Calculated properties

r2SCAN run on TiRh [Pnma, #62] finished: volume per atom = 15 Å³/atom; vs experiment: TiRh (P4/mmm): volume = 14.60 Å³/atom (diffraction)
r2SCAN run on SbI3 [C2/m, #12] finished: volume per atom = 45 Å³/atom; vs experiment: SbI3 (R-3): volume = 42.20 Å³/atom (diffraction)
r2SCAN+rVV10 run on alpha-Na2MgPb finished: volume per atom = 28 Å³/atom; vs experiment: volume = 28.75 Å³/atom (293 K, diffraction)
r2SCAN run on Ta4Ni2H3 [P-4m2, #115] finished: volume per atom = 11 Å³/atom
r2SCAN run on CuCoO2 delafossite finished: volume per atom = 10 Å³/atom; vs experiment: volume = 10.05 Å³/atom (diffraction)
r2SCAN run on InAlO3 [R-3, #148] finished: volume per atom = 11 Å³/atom
r2SCAN+rVV10 run on Tl4Sn2SiO3(PO4)2 [P21] finished: volume per atom = 18 Å³/atom
r2SCAN run on TlLa5Te8 [I-4, #82] finished: volume per atom = 33 Å³/atom
r2SCAN run on Li3MgPd2Ge2 [P-4m2, #115] finished: volume per atom = 14 Å³/atom
r2SCAN run on KSrBiO3 [P-3, #147] finished: volume per atom = 19 Å³/atom
r2SCAN run on ThIr3P [I4mm, #107] finished: volume per atom = 17 Å³/atom
HSE06 run on WAl2 [Fm-3m, #225] finished: volume per atom = 19 Å³/atom